1. Co2Pd2Ni in I4mm: GGA-PBEsol density of states within about 0.2 eV of the Fermi energy 1.120 states/eV per atom, spin polarization near E_F -62.80 %, maximum local spin moment 1.780 μ_B, orbital moment m_orb of the most strongly magnetic element 0.077 μ_B, shear modulus (VRH average) 91.06 GPa, E_VRH 239.9 GPa
2. NbWGe in P4/nmm, on the lattice of ZrWGe: r2SCAN meta-GGA mean distance to the closest neighbouring atom 2.721 angstrom, average of the 5 shortest interatomic distances from the Nb site 2.747 angstrom
3. Cu2CdSiS4 in Aem2: r2SCAN meta-GGA ΔH_f -0.52 eV atom⁻¹
4. Hf4FeZn3 in P4/mmm, no spin: DFT-LDA calculated E_gap 0.00 eV
5. Sr8Ir4CoPt3 in R3m: HSE06 hybrid DFT magnetization M 0.14 μ_B/atom
6. Rb3Cs3Cd6AsP5 in P31m, -1.5% uniaxial strain along [1-100]: GGA-PBEsol V/N 30.6 A^3/atom
7. Sr4CrFeO6 in C2/m, -1.6% uniaxial strain along [001]: r2SCAN meta-GGA V/N 14.8 A^3/atom
8. brannerite-type zinc metavanadate in C2/m, -2% uniaxial strain along [001]: r2SCAN meta-GGA harmonic mean of the directional hole effective masses 1.253 m_e, energy difference ΔE with respect to the unstrained lattice 1.912 meV atom⁻¹, uniaxial stress σ (positive in tension) -2.434 GPa
9. Ag2Au6GeSb in C2: PET-OMAD-S (machine-learned potential) (remark: without LO-TO splitting) ω_max(Γ) 148 cm-1
10. elemental sulfur (S) in P4_2/mnm: r²SCAN+rVV10 (remark: doubtful: the k-mesh, or the interpolation on it, may be too coarse) V/N 22.9 A^3/atom; vs measured: S (Fddd): volume = 25.78 Å³/atom (diffraction)
11. IAtCl2 in P-1: PET-MAD-S 1.6+D3(BJ) (machine-learned potential) (remark: without LO-TO splitting) ω_max(Γ) 277 cm-1
12. In6P4AsSb in P3m1, -2% biaxial strain in the (0001) plane: r2SCAN meta-GGA lattice strain Δd/d_0 of the (0001) planes 1.083 %
13. C15 NbCr2 in Fd-3m, +1% uniaxial strain along [110]: PBEsol+DMFT highest long-lived on-site d-electron moment in the paramagnetic (PM) phase 0.266 μ_B, largest instantaneous d-shell moment m_inst 2.009 μ_B, quasiparticle mass enhancement 1.260
14. W4Se5Te3 in Cm, +3.6% uniaxial strain along [010], other dimensions held: rev-vdW-DF2 harmonic mean of the directional hole effective masses 0.986 m_e, energy difference ΔE with respect to the unstrained lattice 13.40 meV atom⁻¹, uniaxial stress σ (positive in tension) 5.106 GPa
15. V5Se2 in I4/mmm, +1.5% shear strain between [100] and [001]: HSE06+D3(BJ) calculated E_gap 0.00 eV
16. Cr2HgN in Pmmn, on the lattice of Cr2AuN: GGA-PBEsol (remark: doubtful) magnetization M 0.02 μ_B/atom
17. Mg2BeCd3Te6 in P3m1, -0.5% biaxial strain in the (0001) plane: PET-MAD-S 1.6 (machine-learned potential) energy difference ΔE with respect to the unstrained lattice 0.352 meV atom⁻¹, average in-plane stress (σ_xx + σ_yy)/2 (tensile > 0) -0.347 GPa
18. TaSi5Ge6 in C222: r2SCAN meta-GGA V/N 22.1 A^3/atom
19. AgF2H in R-3m: GGA-PBEsol V/N 13.8 A^3/atom
20. TiMo2S6 in P-31m, on the lattice of TiSn2S6: r²SCAN+rVV10 magnetization M 0.44 μ_B/atom
21. V5Ru in P4/mmm: GGA-PBEsol density of states within about 0.2 eV of the Fermi energy 0.915 states/eV per atom, shear modulus (VRH average) 82.01 GPa, E_VRH 219.3 GPa, elastic stiffness c11 364.9 GPa, elastic stiffness c12 151.3 GPa, elastic stiffness c13 158.9 GPa
22. Mg2CdZnTe4 in Cm, -0.5% uniaxial strain along [001]: GLLB-SC harmonic mean of the directional hole effective masses 0.425 m_e
23. Au7Ag2In2 in C2/m, +0.5% uniaxial strain along [001]: WC density of states within about 0.4 eV of the Fermi energy 0.292 states/eV per atom
24. Cu4As6N12O in I-43m: MACE-MPA-0 (machine-learned potential) ΔH_f 0.47 eV atom⁻¹